Band gap, by material and method

YB12 (Fm-3m). Calculations give 0.00 eV with DFT (PBE), 0.00 eV with DFT (r2SCAN), 0.00 eV with hybrid DFT (HSE06), 0.00 eV with SCAN and 0.00 eV with DFT-LDA. Experiment gives 0 eV (a metal, no gap).

defect chalcopyrite HgGa2Se4. Calculations give 1.38 eV with DFT (r2SCAN), 1.86 eV with hybrid DFT (HSE06), 2.48 eV with PBE0, 1.78 eV with GW (G0W0@PBE) and 2.13 eV with GW (G0W0@r²SCAN). Experiment gives 1.95 eV, 1.8 eV (powder, 295 K, diffuse reflectance), 2.08 eV (experimental column of Table 2) and 1.93 eV (a direct gap, at an unstated temperature).

FeSi4P4 (P1). Calculations give 1.29 eV with DFT (r2SCAN), 1.85 eV with hybrid DFT (HSE06), 0.94 eV with DFT (PBEsol), 0.97 eV with DFT (PBE) and 0.91 eV with DFT-LDA. Experiment gives 1.18 eV (powder, diffuse reflectance).

C14 LaOs2. Calculations give 0.00 eV with DFT (r2SCAN). Measurements give 0 eV (C14, a metal, no gap).